Computed values

compound	space group	system	functional	result	experimental value
TaNb2HfC4	P3m1	-	LDA	near-Fermi-level density of states (DOS, window half-width ≈ 0.2 eV) 0.499 states/eV per atom	-
ReO3-type tungsten trioxide	-	strained +2.25% in shear between [001] and [110]	HSE06	avg. NN distance rNN 1.891 angstrom; d_min(O–first shell) 1.891 angstrom; maximum first-shell bond length around oxygen 1.891 angstrom	-
AlGaSSe2	R3m	-	PET-OMat-S+D3(BJ) (machine-learned potential)	volume 21.7 A^3/atom	-
Lu2Mn3NiSn4	C222	-	MACE-MPA-0 (machine-learned potential)	enthalpy of formation -0.16 eV atom⁻¹	-
Mg2NiAg	Fm-3m	-	EAM (force field)	elastic stiffness coefficient c11 68.89 GPa; elastic stiffness coefficient c12 80.09 GPa; elastic stiffness coefficient c44 48.56 GPa	-
Y6Hg2AlIn3	I4mm	-	r2SCAN	enthalpy of formation -0.59 eV atom⁻¹	-
Ba4Cu3Au	P-6m2	-	r2SCAN	calculated E_gap 0.00 eV	-
Hg2SiTe4	I-42m	-	LDA	bulk modulus B0 30 GPa	-
SnGeTe3	P-31m	-	r2SCAN+rVV10	volume 31.8 A^3/atom	-
NiTiAl2	P3m1	-	PBEsol	near-Fermi-level density of states (DOS, window half-width ≈ 0.2 eV) 0.704 states/eV per atom; mean Fermi speed 2.435 10⁵ m/s; modulus of rigidity (Hill average) 31.74 GPa; Hill Young's modulus EH 87.35 GPa; elastic stiffness coefficient c11 175.4 GPa; elastic stiffness coefficient c12 84.72 GPa	-
SrCu3	R-3m	-	PET-OMat-S (machine-learned potential)	elastic stiffness coefficient c44 12.17 GPa; ν_VRH 0.314; speed of sound (longitudinal, polycrystalline) 3.807 km/s; transverse acoustic velocity vT in polycrystalline form 1.983 km/s; θD^el 243.3 K	-
Ga2AlAsS3	Cm	-	r2SCAN	calculated E_gap 1.27 eV	-
Pt2AgAu	P2/m	+2% biaxial strain in the (001) plane, other dimensions held	PBEsol	wavenumber of the lowest-lying optical phonon at the Brillouin zone centre (negative if imaginary) 69.38 cm-1	-
L10 NiFe	P4/mmm	+1.5% biaxial strain in the (110) plane	LDA+SOC	near-Fermi-level density of states (DOS, window half-width ≈ 0.2 eV) 0.734 states/eV per atom; largest local magnetic moment (spin contribution) 2.507 μ_B; largest single-atom μ_orb (magnitude) 0.057 μ_B	unstrained NiFe (alloy, Fm-3m): ordered moment = 2.6 μB (for Fe, neutron diffuse scattering)
Co2GaGe2	P-3m1	-	BLYP	near-Fermi-level density of states (DOS, window half-width ≈ 0.2 eV) 0.391 states/eV per atom	-
RbNaLi2Se2	P4mm	-	PBEsol	ε(0) 8.8	-